Calculated properties

At the r2SCAN+rVV10 level, NdAsSe (Pnma) shows a compression modulus of 77 GPa.
At the r2SCAN level, Ni3Sb (I4/mmm) shows a mean atomic volume of 12.6 Å³ per atom. Measurements on Ni3Sb (Pmmn) find a volume of 13.02 Å³/atom (diffraction).
According to r2SCAN's bands fitted to HSE06's (with spin-orbit coupling), GaIn7P8 (F-43m) has a bandgap of the input band structure (HSE06 with SOC) of 1.42 eV.
According to r2SCAN+rVV10, CdTe2 (Cc) has a density of 5.84 g cm⁻³ and a cohesive energy of 2.38 eV/atom.
At the r2SCAN level, wurtzite lithium chloride shows a maximum electromechanical coupling coefficient k_t² of 8.2 %, a maximum longitudinal piezoelectric strain coefficient of 18.3 pC/N, a highest longitudinal piezoelectric stress constant of 0.38 C m⁻², a max. clamped-film piezoelectric constant e31,f of 0.36 C m⁻², a maximum longitudinal piezoelectric voltage coefficient of 354.9 mV m/N and a highest thin-film figure of merit for energy harvesting (e31,f²/ε) of 2.9 GPa.
According to phonons at Γ and the response to a field (r2SCAN+rVV10), As2Te2Se (R-3m) (temperature: 600, bands: hse06, carriers: holes, doping: 19) has a static dielectric constant used in AMSET of 218.8 and an effective polar-optical-phonon (POP) energy of 22 meV.
At the HSE06 with spin-orbit coupling where it matters, at 300 K level, AlGaGeSiAs2 (P6_3mc) shows an electron density-of-states effective mass (HSE06) of 2.18 mₑ.
According to AMSET (on r2SCAN's bands), Ga5P3Se3 (Pc) has a μn (photodiode) of 225.5 cm2/V·s and a hole mobility in the photodiode of 56.7 cm2/V·s.